First-principles data

We ran HSE06+D3(BJ) on monoclinic Hg₂Te₂Se₃S [#8] (-0.75% biaxial strain in the (001) plane) and found that its theoretical band gap is 0.93 eV.

We ran rev-vdW-DF2 on Ag2CdTiS2Te2 [Fmm2] and found that its volume is 28.0 Å³ per atom.

We ran LDA on tetragonal Ta₃VRh₄ [#139] and found that its density of states within about 0.4 eV of the Fermi level is 0.912 states/eV per atom.

We ran PBEsol on InSb [P4/nmm] and found that its volume is 27.5 Å³ per atom. Measurements on InSb (F-43m) find a volume of 34.12 Å³/atom (diffraction).

We ran PET-OMAD-S (machine-learned potential) on trigonal CaAl₂SiSn [#156] and found that its lowest optical phonon at the zone centre (negative if imaginary) is 76.19 cm⁻¹.

When tetragonal NbPt₄ [#87] is calculated with r2SCAN, the density is 18.58 g/cm³, the mean distance to the nearest neighbour is 2.776 Å, the lattice constant a is 6.305 Å, the lattice constant c is 3.927 Å and the mean distance from the Pt site to its 12 nearest neighbours is 2.807 Å.

When tetragonal Sn₄GeSe₅ [#79] is calculated with r2SCAN, the hole mass (harmonic mean over directions) is 0.237 m_e.

When trigonal HfSn₃S₆Te₂ [#156] is calculated with optPBE-vdW, the energy of formation is -0.62 eV per atom.

When tetragonal BeHgZn₂Te₄ [#115] is calculated with r2SCAN, the lowest optical phonon at the zone centre (negative if imaginary) is 23.25 cm⁻¹.

We ran r2SCAN on Y2Cu2Ga [Cmmm] and found that its energy of formation is -0.43 eV per atom.

We ran r2SCAN on monoclinic Cs₅HBr₃F [#8] and found that its energy of formation is -1.86 eV per atom.

When rhombohedral KInCl₃ [#146] (-1% biaxial strain in the (0001) plane) is calculated with r2SCAN, the lowest optical phonon at the zone centre (negative if imaginary) is 51.31 cm⁻¹, the mean electronic relative permittivity is 3.126 and the long-wavelength refractive index (mean over directions) is 1.768.

When orthorhombic GaO [#71] is calculated with PBEsol+D3, the energy of formation is -1.61 eV per atom.

We ran rMS-RPBEl on tetragonal Ca₂CrMoO₈ [#119] and found that its hole mass (harmonic mean over directions) is 8.394 m_e and its energy of mixing from CaCrO4 and CaMoO4 in the I41/amd structure is -0.518 meV/atom.

When rhombohedral Sc₃Se₂SF₃ [#155] is calculated with HSE06, the theoretical band gap is 1.97 eV.

We ran r²SCAN+SOC on trigonal Ti₃C₂ [#164] and found that its theoretical band gap is 0.00 eV.

We ran r²SCAN+D3(BJ) on trigonal Sn₂PtS₃Se₃ [#156] and found that its hole mass (harmonic mean over directions) is 1.192 m_e.

We ran r2SCAN on trigonal ZnSnTeO₆ [#149] and found that its density is 6.432 g/cm³, its mean distance to the nearest neighbour is 1.978 Å, its lattice constant a is 5.204 Å, its lattice constant c is 4.489 Å and its mean distance from the Zn site to its 6 nearest neighbours is 2.174 Å.

We ran r2SCAN on rhombohedral MgCdSSe [#160] (-1.5% biaxial strain in the (0001) plane) and found that its lowest optical phonon at the zone centre (negative if imaginary) is 50.98 cm⁻¹, its mean lattice thermal conductivity at 300 K is 9.389 W/(m K), its lattice thermal conductivity across the c axis at 300 K is 10.27 W/(m K), its lattice thermal conductivity along the c axis at 300 K is 7.621 W/(m K) and its mean lattice thermal conductivity at 300 K with a single isotope of each element is 9.710 W/(m K).

When W2RuAg [Cmmm] is calculated with SOGGA11, the density of states within about 0.2 eV of the Fermi level is 0.663 states/eV per atom.

We ran r2SCAN on Mg4SSe3 [Pm-3m] and found that its lowest optical phonon at the zone centre (negative if imaginary) is 81.58 cm⁻¹, its mean lattice thermal conductivity at 300 K is 8.737 W/(m K) and its mean lattice thermal conductivity at 300 K with a single isotope of each element is 8.856 W/(m K).

We ran r2SCAN on Al5PAsSb3 [Imm2] and found that its volume is 26.1 Å³ per atom.

We ran HSE06 on orthorhombic CoPt₂NiAl₄ [#65] (remark: doubtful: it includes the strain energy of another functional's geometry) and found that its energy of formation is -0.82 eV per atom.

We ran MACE-MPA-0 (machine-learned potential) on trigonal SrInGeH [#156] and found that its lowest optical phonon at the zone centre (negative if imaginary) is 98.36 cm⁻¹.

When trigonal Sc₂CH₂ [#164] (+0.5% biaxial strain in the (0001) plane) is calculated with PET-OMat-S (machine-learned potential), the lowest optical phonon at the zone centre (negative if imaginary) is 198.3 cm⁻¹.

When MgCd5S6 [Cm] (-3.6% biaxial strain in the (010) plane) is calculated with PBEsol (remark: doubtful), the static permittivity is 8.9.

We ran PBEsol on tetragonal LaMn₂AlGaC [#99] and found that its net moment is 0.24 μB per atom.

When orthorhombic CsNaS₂ [#44] is calculated with HSE06, the density is 2.389 g/cm³, the mean distance to the nearest neighbour is 2.611 Å, the lattice constant a is 4.572 Å, the lattice constant b is 7.577 Å, the lattice constant c is 8.831 Å and the mean distance from the Na site to its 6 nearest neighbours is 3.177 Å.

We ran LDA on orthorhombic SiS₂ (+1.5% uniaxial strain along [100]) (remark: doubtful: it relaxed to a cell whose proportions differ from the given one's by over 8%) and found that its volume is 22.6 Å³ per atom. As measured, unstrained SiS2 (Ibam) has a volume of 24.96 Å³/atom (diffraction).

We ran PET-OMAD-S (machine-learned potential) on orthorhombic Ti₂WSi₆ [#21] and found that its energy of formation is -0.59 eV per atom.

When Ag2Zn [I4/mmm] is calculated with optB88-vdW (remark: doubtful: the differences between the cells may be largely numerical noise or rounding), the lowest optical phonon at the zone centre (negative if imaginary) is 86.90 cm⁻¹.

When Li2BaGeO4 [I-42m] is calculated with HSE06, the theoretical band gap is 5.67 eV.